Computed values

r2SCAN+rVV10 run on CuAlTeS (space group Cc) finished: modulus of rigidity = 32 GPa, Young's modulus = 84 GPa
r2SCAN run on HfTaPd6 (space group P4/mmm) finished: volumetric mass density = 13.34 g cm⁻³, ΔE vs. competing phases = 29 meV/atom, cohesive energy of the solid = 5.52 eV/atom, electronic DOS g(EF) = 0.33 per eV per atom
G0W0 with spin-orbit coupling run on cubic cesium potassium antimonide finished: computed energy band gap = 2.07 eV [expt.: band gap 1.0 eV (cubic, p-type photocathode)]
r2SCAN run on Ag13Ga5 (space group Pm) finished: average volume per atom = 16.8 Å^3/atom
r2SCAN run on InRuO4 (100) (space group I41md) finished: surface formation energy = 0.87 J/m²
r2SCAN+rVV10 run on Ca3Pd2Al9 (123) (space group Immm) finished: work function φ = 3.91 eV
r2SCAN+U run on RbMn4Se8 (space group R-3m) finished: bulk elastic modulus = 17 GPa
r2SCAN run on uranium trisilicide (USi3) (space group Pm-3m) finished: E_form = -0.31 eV/atom [expt.: formation enthalpy -132.2 kJ/mol (direct-reaction calorimetry)]
r2SCAN run on Sr15MnGe16O48 (space group Cm) finished: E_form = -2.38 eV/atom
r2SCAN+rVV10 run on chalcopyrite silver indium telluride finished: E_form = -0.33 eV/atom [expt.: formation enthalpy -115 kJ/mol (at 298 K, by electromotive force measurements)]
r2SCAN run on pyrochlore samarium zirconate (remark: 4f levels left out) finished: computed energy band gap = 3.82 eV
r2SCAN run on Sr4RhPt (space group C2/c) finished: computed energy band gap = 0.00 eV
HSE06 run on Ag16BiAl15Se8S24 (space group P1) finished: computed band gap in the presence of spin-orbit coupling = 2.21 eV, volumetric mass density = 4.30 g cm⁻³, ΔE vs. competing phases = 24 meV/atom
the study of adsorption in HSE06+D4 (starting from r2SCAN's structures) run on Ca2Ni7P4 (space group Pmn21), (130) surface finished: adsorption energy E_ads of COOH calculated using HSE06 with the D4 dispersion correction = -2.24 eV, adsorption energy of COOH relative to that of HCOO at the HSE06-D4 level = 0.46 eV, adsorption energy E_ads of HCOO calculated using HSE06 with the D4 dispersion correction = -2.70 eV
r2SCAN run on ZrNb5C6 (space group C2/m), spin-paired calculation finished: computed energy band gap = 0.00 eV
r2SCAN run on CdInAsS (space group R3m), neutral Va_In center, In-rich chemical potentials finished: E_f = 4.12 eV
HSE06 with spin-orbit coupling where it matters, averaged at 300 K, over all directions run on CdIn4As4Se (space group R3m) finished: direction-averaged hole mass from HSE06 = 0.30 m₀
r2SCAN run on Zr2PTe (space group R3m) finished: net spin moment = 0.00 μB per atom
r2SCAN run on ZnAlAsS (space group Pca21) finished: average volume per atom = 21.2 Å^3/atom
r2SCAN+rVV10 run on rubidium tetraperoxotantalate (Rb3Ta(O2)4) (space group I-42m) finished: degree of elongation of the equilibrium particle shape = 1, equilibrium morphology flatness = 1.09, Wulff area ratio A_{hkl}/A_total for the dominant form = 54 %, Wulff-averaged surface energy = 0.46 J/m², 5 nm particle formation energy = -1.556 eV/atom, sphericity Ψ of the equilibrium particle shape = 0.94
r2SCAN run on Li3AsO4 (space group Pmn21) finished: depth of the hole polaron level = 2.32 eV, self-trapped hole (STH) binding energy = 0.871 eV
HSE06 run on SrGd2BeO5 (space group Pnma) finished: computed energy band gap = 4.75 eV
HSE06 run on CsZn4P3 (space group P4/mmm) finished: computed minimum direct energy gap = 0.89 eV, computed band gap in the presence of spin-orbit coupling = 0.87 eV
r2SCAN run on Sc3MgAl (space group Cmcm) finished: modulus of rigidity = 41 GPa, Young's modulus = 101 GPa
r2SCAN+rVV10 run on HfTi2O6 (space group C2/m) finished: average volume per atom = 11.4 Å^3/atom
r2SCAN run on KAsSe2 (space group Cc) finished: r2SCAN-calculated ε_inf = 5.14
r2SCAN run on Lu2In (space group P63/mmc), (11-20) surface finished: work function φ = 3.49 eV
r2SCAN+rVV10 run on PaFeSb2 (space group P4/nmm) finished: bulk elastic modulus = 94 GPa
r2SCAN run on ZrTa2C3 (space group Immm) finished: modulus of rigidity = 215 GPa, Young's modulus = 522 GPa
r2SCAN+U run on Mg4Mo2O9 (112) (space group C2/c) finished: E_ads(H) on an anion = -0.46 eV
r2SCAN run on CoPtBe2 (space group Fm-3m) finished: E_form = -0.56 eV/atom
r2SCAN+U run on CaGeVO4 (space group Pnma) finished: net spin moment = 0.00 μB per atom